Simulation summary

Within PBEsol, a Cr3Te2Se(11-20) slab (space group P-6m2, hexagonal) (5.7-Å-thick slab) is found to have a DOS within ~0.2 eV of EF of 0.418 states/eV per atom, a near-EF spin polarization of 70.75 % and a maximum local spin moment of 3.819 μ_B.
A sheet of α-SnSe (space group Pnma) (1 layer) was studied in HSE06@PBE, where its computed energy band gap equals 1.3 eV. Measurements on SnSe (alpha phase, Pnma) find a band gap of 1.4 eV (few layers, film, 6 layers, 4.2 K, scanning tunneling spectroscopy).
Within SCAN, Cd6S5Se (space group Cm, monoclinic) (remark: doubtful: it includes the strain energy of another functional's geometry) is found to have a ΔEf of -0.8 eV/atom.
The (100) surface of ZrFePdSi2 (space group I-4m2) (7.7 Å film) was studied in PBE (remark: doubtful), where its work function equals 4.3 eV.
A neutral native Ga interstitial in Al3GaAs4 (space group P-43m, cubic) (32-atom supercell, elemental reference states) was studied in PBEsol, where its energy of formation equals 2.6 eV.
Within optB88-vdW, AuP2I (space group Pmma, orthorhombic) is found to have an average volume per atom of 25 Å3/atom.
Within PW91, an In atom occupying a Pd lattice site in PdGa5 (space group I4/mcm, tetragonal) (sublattice concentration 1/4) (remark: doubtful: it includes the strain energy of another functional's geometry) is found to have a substitution energy of 2.5 eV.
Neutral antisite Sn on the S sublattice in PbSnSTe (space group R3m, rhombohedral) (28-atom supercell, elemental reference states) was studied in PBE+rVV10L (remark: doubtful), where its energy of formation equals 1.8 eV.